DFT results

| Formula | Symmetry | System | observed | Functional | Remark | Result |
|---|---|---|---|---|---|---|
| Mn2Co3Pt4Ni3 | P2/m | +3% biaxial strain in the (001) plane | - | DFT (PBEsol) | - | lattice parameter a 5.409 Å; unit cell dimension b 2.731 Å; length of lattice vector c 10.64 Å; calculated density 13.58 g cm⁻³; mean distance to the closest neighbouring atom 2.552 Å; minimum distance from Ni to its nearest neighbors 2.531 Å |
| Mn2CoIn | F-43m | - | a = 6.142 Å (polycrystal, powder XRD) | DFT (PBEsol) | doubtful | lattice parameter a 5.963 Å; calculated density 8.886 g cm⁻³; mean distance to the closest neighbouring atom 2.582 Å |
| SnGe$_{11}$ | C222 | biaxially strained by -1.5% in the (010) plane | - | DFT (r2SCAN) | - | lattice parameter a 5.667 Å; unit cell dimension b 17.43 Å; length of lattice vector c 5.667 Å; calculated density 5.444 g cm⁻³; mean distance to the closest neighbouring atom 2.461 Å; minimum distance from Ge to its nearest neighbors 2.447 Å |
| Au$_3$Ag$_6$In$_2$ | C2/m | - | - | DFT (r2SCAN) | - | lattice parameter a 9.091 Å; unit cell dimension b 4.250 Å; length of lattice vector c 10.74 Å; calculated density 12.27 g cm⁻³; mean distance to the closest neighbouring atom 2.885 Å; β angle of the conventional unit cell 106.7 degrees |
| Cd$_3$Se$_2$Te | P31m | - | - | DFT (r2SCAN) | - | lattice parameter a 7.688 Å; length of lattice vector c 7.256 Å; calculated density 5.569 g cm⁻³; mean distance to the closest neighbouring atom 2.685 Å |
| CuNbO$_3$ | R-3 | - | - | DFT (r2SCAN) | - | lattice parameter a 5.259 Å; length of lattice vector c 14.24 Å; calculated density 5.972 g cm⁻³; mean distance to the closest neighbouring atom 1.949 Å |
| cubic CaSiO3 perovskite | Pm-3m | - | density = 4.258 g/cm³ (cubic perovskite, high-pressure phase, zero-pressure value from Birch-Murnaghan fit, diamond-anvil X-ray diffraction) | hybrid DFT (HSE06) | - | lattice parameter a 3.570 Å; calculated density 4.240 g cm⁻³; mean distance to the closest neighbouring atom 1.933 Å; minimum distance from Ca to its nearest neighbors 2.524 Å; longest Ca–X distance (X = first-shell neighbor) 2.524 Å |
| Fe$_3$Se$_4$ | C2/m | uniaxial strain ∥ [100]: -3% | Fe3Se4 (C2/m): b = 3.53 Å (diffraction, on the paper's own axes); unstrained Fe3Se4 (monoclinic, pseudo NiAs type, C2/m): density = 6.52 g/cm³ (powder, 293 K, X-ray density from cell, neutron diffraction) | DFT (PBEsol) | - | lattice parameter a 11.43 Å; unit cell dimension b 3.500 Å; length of lattice vector c 5.941 Å; calculated density 7.684 g cm⁻³; mean distance to the closest neighbouring atom 2.345 Å; minimum distance from Fe to its nearest neighbors 2.318 Å |
| In$_5$AlP$_3$Sb$_3$ | Amm2 | - | - | DFT (r2SCAN) | - | lattice parameter a 18.00 Å; unit cell dimension b 5.640 Å; length of lattice vector c 5.735 Å; calculated density 6.044 g cm⁻³; mean distance to the closest neighbouring atom 2.705 Å; minimum distance from P to its nearest neighbors 2.562 Å |
| wolframite-type FeWO$_4$ | - | biaxially strained by +1.5% in the (001) plane | FeWO4 (P2/c): a = 4.725, b = 5.696, c = 4.95 Å (neutron powder diffraction, on the paper's own axes); unstrained FeWO4 (ferberite, P2/c): density = 7.5 g/cm³ (natural mineral) | DFT (r2SCAN) | - | lattice parameter a 4.748 Å; unit cell dimension b 5.772 Å; length of lattice vector c 4.904 Å; calculated density 7.506 g cm⁻³; mean distance to the closest neighbouring atom 1.897 Å; minimum distance from O to its nearest neighbors 1.817 Å |
| MnFe3Pd3Ni | Pmm2 | at 8 GPa | - | DFT (r2SCAN) | - | lattice parameter a 2.682 Å; unit cell dimension b 3.595 Å; length of lattice vector c 10.67 Å; calculated density 9.687 g cm⁻³; mean distance to the closest neighbouring atom 2.579 Å; minimum distance from Fe to its nearest neighbors 2.524 Å |
| YScO4 | Cm | -0.5% biaxial strain in the (001) plane | - | hybrid DFT (HSE06) | - | lattice parameter a 6.658 Å; unit cell dimension b 3.525 Å; length of lattice vector c 5.979 Å; calculated density 4.708 g cm⁻³; mean distance to the closest neighbouring atom 1.915 Å; minimum distance from O to its nearest neighbors 1.444 Å |
| MnP-type ZrTe | - | pressurized to 1 GPa | ZrTe (Pnma): a = 7.391, b = 3.772, c = 6.943 Å (293 K, diffraction, on the paper's own axes) | DFT (r2SCAN) | - | lattice parameter a 7.417 Å; unit cell dimension b 3.793 Å; length of lattice vector c 6.972 Å; calculated density 7.410 g cm⁻³; mean distance to the closest neighbouring atom 2.878 Å; minimum distance from Te to its nearest neighbors 2.878 Å |
| Hf$_5$Ga$_2$C$_3$ | R-3m | biaxially strained by -0.8% in the (10-10) plane | - | DFT (r2SCAN) | - | lattice parameter a 3.285 Å; length of lattice vector c 49.23 Å; calculated density 11.63 g cm⁻³; mean distance to the closest neighbouring atom 2.378 Å; minimum distance from Hf to its nearest neighbors 2.218 Å; longest Hf–X distance (X = first-shell neighbor) 2.348 Å |
| CdSnO$_3$ | R-3c | biaxially strained by -1% in the (0001) plane | unstrained CdSnO3 (perovskite type, Pnma): density = 7.615 g/cm³ (X-ray cell volume) | DFT (r2SCAN) | - | lattice parameter a 5.515 Å; length of lattice vector c 13.98 Å; calculated density 7.553 g cm⁻³; mean distance to the closest neighbouring atom 2.080 Å; minimum distance from Sn to its nearest neighbors 2.057 Å; longest Sn–X distance (X = first-shell neighbor) 2.057 Å |
| Ba$_2$LaCo$_3$O$_7$ | P1 | - | - | PBE+U | - | lattice parameter a 3.946 Å; unit cell dimension b 4.029 Å; length of lattice vector c 11.69 Å |
| CrPd3Au | C2/c | spins ferromagnetic | - | DFT (PBEsol) | - | lattice parameter a 4.762 Å; unit cell dimension b 13.83 Å; length of lattice vector c 4.751 Å; calculated density 12.72 g cm⁻³; mean distance to the closest neighbouring atom 2.733 Å; β angle of the conventional unit cell 108.6 degrees |
| La$_2$Ni$_4$ZnGa$_3$ | P-4m2 | - | - | DFT (r2SCAN) | - | lattice parameter a 4.227 Å; length of lattice vector c 9.666 Å; calculated density 7.568 g cm⁻³; mean distance to the closest neighbouring atom 2.573 Å; minimum distance from Zn to its nearest neighbors 2.458 Å; longest Zn–X distance (X = first-shell neighbor) 2.458 Å |
| BaAg$_2$MnS$_4$ | I222 | - | - | DFT (PBEsol) | - | lattice parameter a 6.087 Å; unit cell dimension b 7.118 Å; length of lattice vector c 7.953 Å; calculated density 5.168 g cm⁻³; mean distance to the closest neighbouring atom 2.381 Å; minimum distance from S to its nearest neighbors 2.196 Å |
| Ca$_4$Co$_3$Ir$_3$Pb$_2$ | R-3m | biaxially strained by +3% in the (0001) plane | - | DFT (r2SCAN) | - | lattice parameter a 5.656 Å; length of lattice vector c 26.61 Å; calculated density 8.974 g cm⁻³; mean distance to the closest neighbouring atom 2.849 Å; minimum distance from Ca to its nearest neighbors 3.009 Å; longest Ca–X distance (X = first-shell neighbor) 3.624 Å |
| ordered Zr$_{0.5}$Ti$_{0.5}$WC$_2$ | C2/m | biaxially strained by +2.4% in the (001) plane | - | DFT (r2SCAN) | - | lattice parameter a 10.67 Å; unit cell dimension b 3.186 Å; length of lattice vector c 5.378 Å; calculated density 10.23 g cm⁻³; mean distance to the closest neighbouring atom 2.172 Å; minimum distance from Ti to its nearest neighbors 2.223 Å |
| HfV$_3$Pb$_2$C$_2$ | P3m1 | - | - | DFT (r2SCAN) | - | lattice parameter a 3.243 Å; length of lattice vector c 13.37 Å; calculated density 10.50 g cm⁻³; mean distance to the closest neighbouring atom 2.318 Å |
| NiGe$_2$ | Cmce | biaxially strained by +2% in the (010) plane | NiGe2 (Cmce): a = 10.83, b = 5.763, c = 5.762 Å (on the paper's own axes) | DFT (r2SCAN) | - | lattice parameter a 11.05 Å; unit cell dimension b 5.661 Å; length of lattice vector c 5.838 Å; calculated density 7.419 g cm⁻³; mean distance to the closest neighbouring atom 2.504 Å; minimum distance from Ge to its nearest neighbors 2.502 Å |
| InBiS$_2$ | P2/c | - | - | DFT (PBEsol) | - | lattice parameter a 8.264 Å; unit cell dimension b 3.616 Å; length of lattice vector c 6.644 Å; calculated density 6.544 g cm⁻³; mean distance to the closest neighbouring atom 2.618 Å; β angle of the conventional unit cell 97.44 degrees |
| Nb$_2$MoO$_8$ | Cmm2 | pressurized to 5 GPa | - | DFT (r2SCAN) | - | lattice parameter a 3.748 Å; unit cell dimension b 20.47 Å; length of lattice vector c 3.898 Å; calculated density 4.551 g cm⁻³; mean distance to the closest neighbouring atom 1.840 Å; minimum distance from Mo to its nearest neighbors 1.712 Å |
| Sr$_2$Mn$_3$Sb$_2$O$_2$ | I4/mmm | without spin polarization | Sr2Mn3Sb2O2 (I4/mmm): a = 4.262 Å | DFT (r2SCAN) | - | lattice parameter a 3.797 Å; length of lattice vector c 22.49 Å; calculated density 6.302 g cm⁻³; mean distance to the closest neighbouring atom 2.340 Å |
| Ga$_2$Al$_4$P$_3$As$_3$ | Pm | - | - | DFT (r2SCAN) | - | lattice parameter a 6.817 Å; unit cell dimension b 3.938 Å; length of lattice vector c 9.648 Å; calculated density 3.623 g cm⁻³; mean distance to the closest neighbouring atom 2.388 Å; β angle of the conventional unit cell 90.04 degrees |
| Pd$_2$AuAgSn$_4$ | P-3m1 | uniaxial strain ∥ [0001]: +1% | - | DFT (r2SCAN) | - | lattice parameter a 4.168 Å; length of lattice vector c 11.43 Å; calculated density 9.587 g cm⁻³; mean distance to the closest neighbouring atom 2.766 Å; minimum distance from Sn to its nearest neighbors 2.729 Å; longest Sn–X distance (X = first-shell neighbor) 2.871 Å |
| Pt$_5$NiPdSi$_2$ | I-4m2 | biaxially strained by -0.5% in the (001) plane | - | DFT (r2SCAN) | - | lattice parameter a 3.869 Å; length of lattice vector c 19.00 Å; calculated density 13.97 g cm⁻³; mean distance to the closest neighbouring atom 2.429 Å; minimum distance from Si to its nearest neighbors 2.384 Å; longest Si–X distance (X = first-shell neighbor) 2.412 Å |
| Pb2CdBeSe4 | P3m1 | - | - | hybrid DFT (HSE06) | - | lattice parameter a 4.133 Å; length of lattice vector c 16.16 Å; calculated density 5.916 g cm⁻³; mean distance to the closest neighbouring atom 2.608 Å |
| K3NaAg2SbBi | Pm | Pm order with 48% unlike pairs | - | hybrid DFT (HSE06) | - | lattice parameter a 6.518 Å; unit cell dimension b 6.191 Å; length of lattice vector c 6.855 Å; calculated density 4.217 g cm⁻³; mean distance to the closest neighbouring atom 3.120 Å |
| Si$_2$HCl$_5$ | P2$_1$/c | - | - | HSE06+D3 | - | lattice parameter a 7.431 Å; unit cell dimension b 12.73 Å; length of lattice vector c 10.14 Å; calculated density 1.702 g cm⁻³; mean distance to the closest neighbouring atom 1.893 Å; β angle of the conventional unit cell 107.6 degrees |